Computed values

| formula | symmetry | case | functional | formation energy [eV/atom] | measured |
|---|---|---|---|---|---|
| TbRu2Si2 | I4/mmm | - | r²SCAN | -0.98 | - |
| ordered PdSe0.5S1.5 | Cc | - | r2SCAN+rVV10 | -0.31 | - |
| WTcCl6 | C2/m | - | r2SCAN+U+rVV10 | -0.97 | - |
| Ag5Fe3Al2O10 | Pm | - | r²SCAN | -1.46 | - |
| BaRu2Ge2 | I4/mmm | - | GGA-PBE | -0.44 | - |
| BaLa2NiO5 | I4/mcm | - | GGA-PBE | -2.60 | - |
| NaVW2O8 | P2/c | - | r2SCAN+U | -2.33 | - |
| SBr2 | I-42d | - | rev-vdW-DF2 | 0.08 | - |
| Eu2P2O7 | C2/m | - | r2SCAN+rVV10 | -2.93 | - |
| Cs3Mn2Fe4As6 | Immm | - | GGA-PBE | -0.32 | - |
| CsSiCl3 | Pm-3m | - | r2SCAN+rVV10 | -1.43 | - |
| AgMnCl3 | R3c | - | r2SCAN+rVV10 | -1.25 | - |
| Sr2AlPaO6 | I4/m | - | GGA-PBE | -3.19 | - |
| SrY2BeO5 | P-1 | - | r²SCAN | -3.42 | - |
| GeSbH4Cl3 | P1 | - | HSE06+D3 | -0.32 | - |
| EuGeN | P4/nmm | - | r²SCAN | -0.81 | - |
| AlVO4 | I4_1md | - | r2SCAN+rVV10 | -2.83 | - |
| CuCl2 | Pca2_1 | - | r2SCAN+rVV10 | -0.78 | CuCl2 (C2/m): formation enthalpy = -220.1 kJ/mol (298 K) |
| ordered Rb0.2Li0.8F | F-43m | - | HSE | -2.80 | - |
| RbVF6 | R-3 | treated as non-magnetic | r²SCAN | -3.06 | - |
| MnTeO3 | R3c | - | r2SCAN+rVV10 | -1.35 | - |
| NaLiGeS3 | Cc | - | r2SCAN+rVV10 | -1.01 | - |
| SrAl2Se4 | I-4 | - | GGA-PBE | -1.22 | - |
| TiFe | P4mm | - | r²SCAN | -0.15 | TiFe (Pm-3m): formation enthalpy = -45 kJ/mol (298 K, solution calorimetry in liquid Al) |